Calculated properties

When trigonal Li2TeF6 (P-31m, No. 162) is calculated with DFT (PBEsol) (remark: without LO-TO splitting), the highest-frequency Γ mode without LO–TO splitting is 511 cm^-1.

When tetragonal PbGaAlSe4 (P4/nbm, No. 125) (on the lattice of PbGaAlS4) is calculated with HSE06 hybrid DFT (remark: without LO-TO splitting), the highest-frequency Γ mode without LO–TO splitting is 419 cm^-1.

When orthorhombic InGaO3 (Cmc2_1, No. 36) (+1.5% uniaxial strain along [100], other dimensions held) is calculated with r2SCAN+D3(BJ) (remark: without LO-TO splitting), the highest-frequency Γ mode without LO–TO splitting is 715 cm^-1.

When B2AsN (P-4m2) (at 8 GPa) is calculated with SG4 (remark: without LO-TO splitting), the highest-frequency Γ mode without LO–TO splitting is 857 cm^-1.

When MgPb2S3 (P3m1) is calculated with r2SCAN meta-GGA (remark: without LO-TO splitting), the highest-frequency Γ mode without LO–TO splitting is 370 cm^-1.

In experiments on unstrained AgGaS2 (I-42d), the highest zone-centre phonon is 368 cm⁻¹ (a transverse E mode). We ran HSE06 hybrid DFT on chalcopyrite AgGaS2 (I-42d) (+1.2% uniaxial strain along [110]) (remark: without LO-TO splitting) and found that its highest-frequency Γ mode without LO–TO splitting is 360 cm^-1.

When Ba2Y2O5 (C2/m) is calculated with r2SCAN meta-GGA (remark: without LO-TO splitting), the highest-frequency Γ mode without LO–TO splitting is 511 cm^-1.

When monoclinic CsGaS2 (C2, No. 5) is calculated with r2SCAN meta-GGA (remark: without LO-TO splitting), the highest-frequency Γ mode without LO–TO splitting is 395 cm^-1.

When tetragonal SrMn2Sb2 (I4/mmm, No. 139) (at 0.5 GPa) is calculated with DFT (PBEsol) (remark: without LO-TO splitting), the highest-frequency Γ mode without LO–TO splitting is 219 cm^-1.

When monoclinic ScAlN2 (P2/m, No. 10) is calculated with PET-OMAD-S (machine-learned potential) (remark: without LO-TO splitting), the highest-frequency Γ mode without LO–TO splitting is 748 cm^-1.

We ran DFT (PBEsol) on tetragonal AgIn3As2S2 (P-4m2, No. 115) (at 1.5 GPa) (remark: without LO-TO splitting) and found that its highest-frequency Γ mode without LO–TO splitting is 291 cm^-1.

Experimentally, SiP (Cmc21) at ambient pressure has a highest zone-centre phonon of 554 cm⁻¹ (polarised Raman). When rhombohedral silicon monophosphide (SiP) (R-3m, No. 166) (at 3 GPa) is calculated with DFT-LDA (remark: without LO-TO splitting), the highest-frequency Γ mode without LO–TO splitting is 568 cm^-1.